ZrSe2 in R-3m by PBE0-1/3 => computed band-gap energy 2.07 eV [expt.: ZrSe2 (P-3m1): band gap 1.18 eV]
HgAl2Ga2Sb4Te in Pm by PBEsol => computed band-gap energy 0.25 eV
CaZrP2, (11-20)-cut slab, about 9 Å thick (on the ordered crystal's own axes), with Cd for the outermost Ca by HSE06 => computed band-gap energy 0.25 eV
GaAlSeS in P-3m1, sheet, 2 layers by HSE06+D3 => computed band-gap energy 2.54 eV